[AM05] AlB2-type CrB₂, at a pressure of 16 GPa: net moment = 0.02 μB per atom
[vdW-DF-cx] NaMnBi (P4/nmm, #129), (110) in-plane biaxial strain of -0.75%: net moment = 0.00 μB per atom
[GGA-PBEsol] L12 Fe₃Pt (Pm3̄m, #221), uniaxial strain ε = +1% along [001]: net moment = 1.99 μB per atom [measured: unstrained Fe0.75Pt0.25 (alloy, Fm-3m): saturation moment per atom = 2.02 μB (experiment)]
[PBE+U] Cs₄CrO₄ (C2/c, #15): net moment = 0.22 μB per atom
[r²SCAN] FeCoPtNi (Pmmm, #47), (010) in-plane biaxial strain of +2.4%: net moment = 1.49 μB per atom [measured: unstrained FeCoPtNi (alloy, Fm-3m): saturation moment per atom = 1.452 μB (50 K, isothermal magnetization)]
[GGA-PBEsol] VGe₃ (Pm3̄n, #223), uniaxial strain ε = +1.6% along [111]: net moment = 0.39 μB per atom
[GGA-PBE] FeGeSi (Ima2, #46), +1.8% shear, axes [001] and [100]: net moment = 0.34 μB per atom
[r²SCAN] hexagonal FeTe: net moment = 1.05 μB per atom
[GGA-PBE] KFeSe₂ (C2/c, #15) (remark: not the ground state): net moment = 0.73 μB per atom
[revTPSS] RuPd₂Co₃Si₃ (Amm2, #38): net moment = 0.35 μB per atom
[GGA-PBEsol] Co₃Cu (P3̄m1, #164), (112̄0) in-plane biaxial strain of -0.75%: net moment = 1.16 μB per atom
[SCAN] CuAu-I-type MnPd, +3% shear, axes [100] and [001]: net moment = 0.00 μB per atom